Calculated properties

orthorhombic BeN2Si
functional: PET-OMat-S (machine-learned potential)
volume: 8.5 Å³ per atom
experimental value: volume = 8.36 Å³/atom (diffraction)

FeIr3Rh12 (P4/mmm)
functional: r2SCAN+rVV10
energy of formation: -0.03 eV per atom